Calculations on GaIn₂AlAs₂P₂ (Pmm2) with DFT-PBEsol yield a calculated smallest direct gap of 0.648 eV.

With DFT-HSE06, we obtain for dicopper selenide (Cu₂Se) (Pn-3m) a calculated smallest direct gap of 2.479 eV. Measurements on Cu2Se (fluorite, Fm-3m) find a band gap of 1.2 eV (300 K, direct, uncertain).

With PBE+D3(BJ), we obtain for ZnGaAlO4 (Imma) (-1.2% biaxial strain in the (001) plane) a calculated smallest direct gap of 3.351 eV.

Calculations on LuYAl2O6 (P-3m1) with DFT-PBE yield a calculated smallest direct gap of 3.805 eV.

With DFT-PBEsol, we obtain for Ta₂LiRbO₆ (Pmm2) (+1% [100] uniaxial strain) a calculated smallest direct gap of 2.208 eV.

With GW (G₀W₀@PBEsol), we obtain for GeTiO3 (Pm-3m) a calculated smallest direct gap of 3.386 eV.

Calculations on Ga₂InAlO₆ (P-3m1) with DFT-PBEsol yield a calculated smallest direct gap of 2.211 eV.

Calculations on 10H-carborundum (P3m1) (at 15 GPa) with GFN1-xTB (tight binding) yield a calculated smallest direct gap of 3.007 eV. In experiments on SiC (cubic, F-43m) at ambient pressure, the smallest direct gap is 6.0 eV (300 K).

Calculations on NaBrF (I4/mmm) with B3LYP yield a calculated smallest direct gap of 2.781 eV.

With DFT-r2SCAN, we obtain for HfGeO4 (I41md) a calculated smallest direct gap of 2.709 eV.

With HSE06@PBE, we obtain for PtMgSr₃O₆ (R-3c) (-0.8% [1-100] uniaxial strain) a calculated smallest direct gap of 4.604 eV.

Calculations on tetragonal lead titanium oxide (-2.25% [001] uniaxial strain) with GW (G₀W₀@PBE) yield a calculated smallest direct gap of 4.509 eV.

Calculations on ilmenite lithium metaniobate with HSE06@PBE yield a calculated smallest direct gap of 5.926 eV. In experiments on LiNbO3 (R3c), the smallest direct gap is 4.12 eV (optical absorption).

Calculations on SnBaN₂C₂S₂Cl₂ (Pm) with DFT-PBEsol yield a calculated smallest direct gap of 2.733 eV.

With DFT-PBE, we obtain for NaHZnP₂O₇ (P-1) a calculated smallest direct gap of 4.570 eV.

With DFT-PBEsol, we obtain for Zn₂Be₂S₃Se (P3m1) a calculated smallest direct gap of 1.946 eV.

Calculations on lead zirconium oxide (PbZrO₃) (Amm2) (-3% biaxial strain parallel to (001)) with GLLB-SC yield a calculated smallest direct gap of 5.047 eV.

With PBE0@PBE, we obtain for a 2D form of PdPtS₄ (in-plane ε_xx = ε_yy = -1.5%) a calculated smallest direct gap of 2.779 eV.

With HSEsol, we obtain for Ag₅AsS₄ (Cmc2₁) a calculated smallest direct gap of 1.659 eV.

With DFT-PBEsol, we obtain for SnSiO4 (Cmmm) (+1% uniaxial strain along [001]) a calculated smallest direct gap of 2.097 eV.

With HSE06@PBE, we obtain for ZrMg₂GeN₄ (Cm) a calculated smallest direct gap of 1.112 eV.

With DFT-PBE, we obtain for ZrSi2O6 (C2) a calculated smallest direct gap of 5.384 eV.

Calculations on ZnMgO₂ (P-4m2) (+2.4% biaxial strain parallel to (001)) with GW (G₀W₀@PBE) yield a calculated smallest direct gap of 3.513 eV. When ZnMgO2 (alloy, P63mc) is measured, the band gap is 4.5 eV (film).

Calculations on SnSi₇C₈ (Cm) with optB88-vdW yield a calculated smallest direct gap of 1.410 eV.

With DFT-PBE, we obtain for HfPtPbO₄ (I4mm) a calculated smallest direct gap of 0.699 eV.

With PBE0, we obtain for Sc3InN4 (Cmmm) a calculated smallest direct gap of 2.530 eV.

Calculations on Cd₂BeS₂Se (P3m1) with HSE06@PBE yield a calculated smallest direct gap of 1.784 eV.

Calculations on trizinc diarsenide (Zn₃As₂) (Ia-3) ((001) biaxial strain, ε_∥ = +2%, ε_⊥ = 0) with B3LYP (remark: doubtful: the step to a band edge, which was taken from another method's bands, may not hold here) yield a calculated smallest direct gap of 1.228 eV. When unstrained Zn3As2 (I41/acd) is measured, the band gap is 1.0 eV.

With DFT-PBEsol, we obtain for wurtzite beryllium monoxide ((0001) biaxial strain, ε_∥ = +1%, ε_⊥ = 0) a calculated smallest direct gap of 7.230 eV. When unstrained BeO (P63mc) is measured, the band gap is 10.6 eV.

With HSE06@PBE, we obtain for MgO2 (Pa-3) (+1% biaxial strain in the (110) plane) a calculated smallest direct gap of 6.615 eV. Measurements on MgO2 (Pa-3) find an optical gap of 4.41 eV (nanostructure, UV-Vis absorption).

Calculations on HfSnSiO₆ (P2) (+2% [010] uniaxial strain) with DFT-r2SCAN yield a calculated smallest direct gap of 4.023 eV.

Calculations on Cd₄S₃Se (P3m1) (at 2 GPa) with HSE06@PBE yield a calculated smallest direct gap of 1.642 eV.